In the lab, unstrained Co2B (I4/mcm) shows a band gap of 0 eV (a metal, no gap). HSE06 gives Co2B in I4/mcm (+2.4% biaxial strain in the (001) plane, other dimensions held) a theoretical band gap of 0.00 eV.
PET-OMat-S (machine-learned potential) predicts that SrPdFeSb2 in F222 has a bulk modulus of 48 GPa.
PET-OMAD-S (machine-learned potential) predicts that HgKBr3 in Pm-3m has a shear modulus (Hill average) of 8.01 GPa, a Young's modulus (Hill average) of 21.87 GPa, an elastic constant C11 of 43.10 GPa, an elastic constant C12 of 19.05 GPa, an elastic constant C44 of 6.07 GPa and a Poisson's ratio (Hill average) of 0.365.
r²SCAN+D3(BJ) predicts that C46H54Si2 in P-1 (2 GPa) (remark: without LO-TO splitting) has a highest zone-center phonon of 3242 cm-1.
rVV10 predicts that CoMn2Ge in P4/mmm ((001) in-plane biaxial strain of +1.5%) has a volume of 12.4 Å³/atom.
PET-OMat-S (machine-learned potential) predicts that Cr4SiN3 in P63/mmc (remark: not the ground state) has a formation energy of -0.40 eV/atom.
PBEsol predicts that AlAsO4 in P1 has an energy relative to the C2221 order of 153.3 meV/atom.
HSE06 gives Pb3SnMgTe5 in R3m (-3% uniaxial strain along [11-20], other dimensions held) a theoretical smallest direct gap of 0.918 eV.
vdW-DF3-opt2 gives ReNb2ZrS8 in P3m1 a volume of 19.5 Å³/atom.
PBEsol gives Sr2Ca2AsBiO in I4mm (-3% biaxial strain in the (110) plane) an onset of strong absorption (10 per μm) of 1.915 eV, a reflectance at 589 nm of 35.98 %, a refractive index at 589 nm of 3.825, a refractive index at 193 nm of 1.231 and an extinction coefficient at 193 nm of 1.823.
In the lab, CuAu3 (Pm-3m) shows a volume of 15.58 Å³/atom (diffraction). EAM (force field) gives CuAu3 in P21/m a volume of 15.3 Å³/atom.
LDA gives CoCaF5 in C2/m ((001) in-plane biaxial strain of -3%) a largest spin moment on one atom of 2.980 μB.
As measured, Ni3Mo (Pmmn) has a volume of 11.90 Å³/atom (diffraction). r²SCAN predicts that Ni3Mo in P63/mmc has a volume of 11.6 Å³/atom.
SevenNet-0 (machine-learned potential) predicts that Ru2CaBaO6 in P3m1 has an elastic constant C11 of 75.06 GPa, an elastic constant C12 of 25.82 GPa, an elastic constant C13 of 11.32 GPa, an elastic constant C33 of 146.5 GPa and an elastic constant C44 of -121.5 GPa.
PBEsol gives TbPtBi in F-43m a volume of 24.7 Å³/atom.
In the lab, FeSi2 (P4/mmm) shows a formation enthalpy of -77.8 kJ/mol, or -0.269 eV/atom (tetragonal). WC predicts that iron disilicide (FeSi2) in P4/mmm has a formation energy of -0.46 eV/atom.
PET-OMAD-S+D3(BJ) (machine-learned potential) predicts that VNb2TaO10 in Cm has a volume of 12.9 Å³/atom.
Experimentally, unstrained SiC (α, P63mc) has an electron mass of 0.6 m_e (averaged effective mass). WC gives 8H-carborundum in P63mc (biaxially strained by -2.4% in the (11-20) plane, cell otherwise fixed) an electron effective mass of 0.37 m_e.
Measurements on SnMnNi2 (Fm-3m) find a saturation moment per atom of 1.02 μB. PBEsol predicts that full-Heusler SnMnNi2 has a magnetic moment of 1.00 μB/atom.
rev-vdW-DF2 gives C4Cl3CoO4Pb in R3 (lattice fixed to that of C4Cl3CoO4Ge) (remark: doubtful) a hole mass (harmonic mean over directions) of 4.300 m_e.
RPA@r²SCAN gives TaAsSe in Immm a formation energy of -0.63 eV/atom.
r²SCAN gives La6C2SnSb in Fm-3m a Poisson's ratio (Hill average) of 0.236, a longitudinal speed of sound in a polycrystal of 4.368 km/s, a transverse speed of sound in a polycrystal of 2.569 km/s and an elastic Debye temperature of 278.6 K.
mBEEF gives CoRhAs2 in P21/m a formation energy of -0.47 eV/atom.
r²SCAN predicts that PtCuAl2 in Cmme has a formation energy of -0.66 eV/atom.
PBEsol predicts that GaZn3Pt10Y2 in Amm2 has a volume of 15.5 Å³/atom.
HSE06 predicts that La3RuPb in Pm-3m (on the lattice of La3RuSn) has a density of states within about 0.2 eV of the Fermi level of 0.389 states/eV per atom.
LDA gives AlIr2Mn in P4/mmm a magnetic moment of 0.99 μB/atom.
PET-MAD-S 1.6 (machine-learned potential) predicts that ordered Cd0.125Hg0.875Te in C2/m (1 GPa) has a volume of 29.1 Å³/atom.
r²SCAN predicts that SnIn2BaO6 in R-3 (lattice fixed to that of SrIn2SnO6) has a theoretical smallest direct gap of 3.278 eV.
r²SCAN gives ZnFe3Ge2 in P6/mmm (remark: doubtful) a volume of 14.7 Å³/atom.
rev-vdW-DF2 predicts that SiS2 in I4/mcm (on the lattice of SiSe2) has a hole mass (harmonic mean over directions) of 2.001 m_e.
r²SCAN gives BiLi2TlCl6 in R-3 (0.5 GPa) a volume of 28.2 Å³/atom.